DFT results

* Hf₂CaBaO₆ (#6): PBE0+D3(BJ) theoretical Eg^dir 6.218 eV
* Na₂GeO₃ (#36), +1.5% biaxial strain parallel to (001): HSE06@PBE theoretical Eg^dir 4.988 eV
* AlB₃N₄ (#6), uniaxial strain ε = -2% along [100]: GW (G0W0 from PBEsol) theoretical Eg^dir 4.939 eV
* MoW₃S₈ (#25), +1.6% biaxial strain parallel to (010): DFT (LDA) theoretical Eg^dir 1.455 eV; vs expt.: Mo0.25W0.75S2 (alloy, P63/mmc): band gap = 2.27 eV (1 layer, 300 K, scanning tunnelling spectroscopy)
* Na₂BaS₂ (#164), with the lattice vectors of BaAg₂S₂: DFT-PBE theoretical Eg^dir 3.369 eV
* MgCdHg2Te4 (Pmm2), +1.5% uniaxial strain along [001], other dimensions held: PW91 theoretical Eg^dir 0.367 eV
* Mg8S7Se (P3m1), -0.5% uniaxial strain along [1-100]: DFT-PBE theoretical Eg^dir 2.592 eV
* LiI (#225): PBEsol0 theoretical Eg^dir 5.971 eV; vs expt.: band gap = 6.1 eV (NaCl structure)